Computed values

Q: What does r2SCAN give for IrPt (R-3m) (on the lattice of IrCo)?
A: The N(E) within ~0.4 eV of EF is 0.876 states/eV per atom.

Q: What does vdW-DF give for tetragonal LiMg (P4/mmm) (lattice fixed to that of LiBi)?
A: The N(E) within ~0.2 eV of EF is 0.462 states/eV per atom, the average band velocity magnitude at EF is 9.218 10⁵ m/s, the elastic stiffness coefficient c11 is 22.48 GPa, the elastic stiffness coefficient c12 is -0.82 GPa, the elastic stiffness coefficient c13 is 7.09 GPa and the elastic stiffness coefficient c33 is 0.64 GPa.

Task: estimate the PBE result for rhombohedral Co₃RuGeSi₃ (R3).
Answer: formation energy from the elements -0.5 eV/atom

Task: estimate the PBEsol result for cubic Fe₃AlB (Pm3̄m).
Answer: volume 11 Å^3/atom

Q: What does r2SCAN give for B2 LuIr (Pm-3m) (-0.5% biaxial strain in the (001) plane) (remark: doubtful)?
A: The N(E) within ~0.2 eV of EF is 0.183 states/eV per atom and the average band velocity magnitude at EF is 2.391 10⁵ m/s.

Task: estimate the PET-OMat-S (machine-learned potential) result for Be12Zr (I4/mmm).
Answer: lowest q = 0 optical phonon frequency ν_opt (minus sign if imaginary) 229.4 cm-1

Task: estimate the PBE result for tetragonal Li₆SiWTe₈ (P4̄2m) (biaxially strained by +1.6% in the (001) plane, cell otherwise fixed).
Answer: E_strained − E_unstrained 1.004 meV per atom and mean biaxial stress (tension positive) 0.270 GPa

In the lab, PVO4 (Cmcm) shows an ordered moment of 0.8 μB (for V, 2 K, neutron powder diffraction).
Task: estimate the r²SCAN+D3(BJ)-ATM result for CrVO4-type PVO₄ (remark: not the ground state).
Answer: highest spin magnetic moment among all atomic sites 1.524 Bohr magnetons

Task: estimate the PBEsol result for monoclinic CdZn₂O₃ (Cm).
Answer: shortest Zn–neighbor distance in the first coordination shell 1.950 angstrom and longest Zn bond length in the first coordination shell 2.017 angstrom

Q: What does r2SCAN give for monoclinic ordered AgTa₀.₅Nb₀.₅O₃ (C2)?
A: The volume is 16 Å^3/atom.

Q: What does PBE+U give for CaCr3Co4O12 (Im-3)?
A: The a-axis lattice constant is 7.338 angstrom.

Q: What does PBEsol give for SiO2 (P6222) (+2% uniaxial strain along [0001]) (remark: doubtful)?
A: The hole effective mass (harmonic mean over directions) is 2.345 m_0.

Q: What does PBE give for Zn4AlVO8 (P2/m) (+2.4% uniaxial strain along [001])?
A: The E_strained − E_unstrained is 2.938 meV per atom and the uniaxial stress σ (positive in tension) is 4.172 GPa.

Q: What does LDA give for trigonal CSi₇ (P3m1)?
A: The N(E) within ~0.2 eV of EF is 0.104 states/eV per atom.

Task: estimate the PBEsol result for orthorhombic ordered Hf₀.₅Ti₀.₅Ge (Cmmm) (+1.5% isotropic strain within the (100) plane).
Answer: N(E) within ~0.2 eV of EF 0.490 states/eV per atom, E_strained − E_unstrained 3.942 meV per atom and mean biaxial stress (tension positive) 2.456 GPa

Task: estimate the PBE+D3 result for hexagonal ordered In₀.₅Ga₀.₅S (P6₃mc) (remark: without LO-TO splitting).
Answer: ω_max(Γ) 320 cm-1

Experiment gives ZnTe (P63mc) a volume of 27.59 Å³/atom (diffraction).
Q: What does PET-OMAD-S (machine-learned potential) give for hexagonal ZnTe (P6₃mc)?
A: The volume is 28 Å^3/atom.

Task: estimate the LDA result for trigonal CuAlTe₂ (P3m1) (-0.5% isotropic strain within the (0001) plane).
Answer: E_strained − E_unstrained 0.534 meV per atom and mean biaxial stress (tension positive) -0.610 GPa

Q: What does PBEsol give for rhombohedral GeSn₂C₂ (R3m)?
A: The calculated VBM–CBM gap is 0.0 eV.

Task: estimate the PET-OMAD-S (machine-learned potential) result for monoclinic Ag₃Cu₃Al₂ (Pm) (remark: without LO-TO splitting).
Answer: ω_max(Γ) 268 cm-1

Q: What does MACE-MPA-0 (machine-learned potential) give for LiAg7 (Fm-3m)?
A: The formation energy from the elements is -0.1 eV/atom.

Task: estimate the PBEsol result for MgCdZnO3 (P3m1).
Answer: a-axis lattice constant 3.312 angstrom, unit cell dimension c 8.291 angstrom, crystal density 5.272 g/cc and mean nearest-neighbour distance 1.994 angstrom

Task: estimate the PBEsol result for monoclinic Pb₆SeTe₅ (P2/m).
Answer: formation energy from the elements -0.4 eV/atom

Task: estimate the SCAN result for tetragonal ordered Sc₀.₅Ga₀.₅BN₂ (P4̄2m) (uniaxial [110] strain of -0.8%).
Answer: volume 9 Å^3/atom

Q: What does PBE give for hexagonal ordered Si₀.₅Ge₀.₅O₂ (P6₃mc) (remark: doubtful)?
A: The hole effective mass (harmonic mean over directions) is 1.871 m_0.

Experiment gives GaN (P63mc) an electron mass of 0.2 m_e (wurtzite).
Q: What does PBE+D3(BJ) give for GaN?
A: The CBM effective mass is 0.16 m_0.

Q: What does PBE give for hexagonal Ta₇Fe₃B₈ (P6/mmm)?
A: The highest spin magnetic moment among all atomic sites is 1.760 Bohr magnetons.

In experiments on unstrained Bi2O3 (Pccn), the volume is 17.62 Å³/atom (293 K, diffraction).
Task: estimate the PBE+D3 result for epsilon-Bi₂O₃ (Pccn) (-0.5% isotropic strain within the (100) plane).
Answer: volume 19 Å^3/atom

Task: estimate the PBE+rVV10L result for WC-type MoN (P-6m2).
Answer: N(E) within ~0.2 eV of EF 0.555 states/eV per atom, average band velocity magnitude at EF 6.186 10⁵ m/s and ΔE (vs. P63mc phase) 98.13 meV per atom

Q: What does GW (G0W0@PBEsol) give for MoSTe (R3m) (at 2 GPa)?
A: The calculated VBM–CBM gap is 0.5 eV.

Experimentally, GaAs (F-43m) has a band gap of 1.43 eV (sphalerite, at Γ).
Task: estimate the PBEsol result for GaAs.
Answer: calculated minimum direct band gap 0.412 eV

Task: estimate the PBEsol result for V3BiSb (R-3m).
Answer: N(E) within ~0.2 eV of EF 1.083 states/eV per atom